Simulation summary

BiNbO4 (bismuth niobate) in I-4m2, #119, under an applied pressure of 20 GPa by DFT (PBE) → relative volume variation -10.59 %
PbSe (lead selenide), atomically thin sheet, isotropic in-plane strain of +2.4% by DFT (PBEsol) → hole effective mass mh* harmonically averaged over directions 0.138 mₑ, strain energy per atom 13.05 meV atom⁻¹, mean in-plane stress (σxx + σyy)/2 (negative in compression) 1.737 N/m
Cu2O3 (copper(III) oxide) in Pn-3m, #224, lattice fixed to that of Ag2O3 by DFT (PBEsol) → calculated VBM–CBM gap 0.00 eV
GeSb2Te4, sheet by DFT (PBE) → electron band mass 0.09 mₑ
C2Hf5N3 in C2/m, #12 by LAK → density of states N(E) averaged over approximately EF ± 0.2 eV 0.209 states/eV per atom
PbTe2Zn in R3m, #160 by DFT (PBEsol) → hole effective mass mh* harmonically averaged over directions 0.378 mₑ
Al7InN8 in Pm, #6 by PET-OMat-S (machine-learned potential) → cell volume per atom 11.2 Å3/atom
GaGeMn in P4/nmm, #129 by RPBE → magnetic moment per atom 0.71 μB/atom; vs observed: net moment 0.553 μB/atom (at 4.2 K, from the saturation magnetisation)
NRu4 in Pm-3m, #221 by PET-OMat-S (machine-learned potential) → cell volume per atom 12.7 Å3/atom
MnPt2Co9 in P-3m1 by DFT-LDA (remark: doubtful: it includes the strain energy of another functional's geometry) → enthalpy of formation 0.05 eV/atom
Al2GeO7Si in Cm, #8 by DFT (PBEsol) → cell volume per atom 10.5 Å3/atom
Au2Br3Cl3Cs2 in Fmm2, #42, (100) in-plane biaxial strain of -1.2% by DFT (PBE) → unit-cell parameter a 11.13 Å, b lattice parameter 11.55 Å, c-axis length 10.76 Å, density 4.831 g/cm^3, mean NN distance 2.720 Å, strain perpendicular to the (100) plane 0.805 %
Cd2S4SeZn3 in R3m, #160, (0001) biaxial strain, ε∥ = -3.6%, ε⊥ = 0 by DFT (PBE) → hole effective mass mh* harmonically averaged over directions 0.349 mₑ, strain energy per atom 26.52 meV atom⁻¹, average of the two in-plane principal stresses (tension taken as positive) -5.452 GPa
ferroelectric sodium nitrite, under uniaxial strain of -0.8% in the [010] direction by r2SCAN meta-GGA → electron band mass 2.77 mₑ
Cl2CuF2Sb in P4mm, #99 by SevenNet-0 (machine-learned potential) (remark: doubtful: it includes the strain energy of another functional's geometry) → enthalpy of formation -1.27 eV/atom
Ag2AlCu in Cm, #8, Cm atomic arrangement with 50% mixed pairs by PBEsol+D3 → density of states N(E) averaged over approximately EF ± 0.4 eV 0.266 states/eV per atom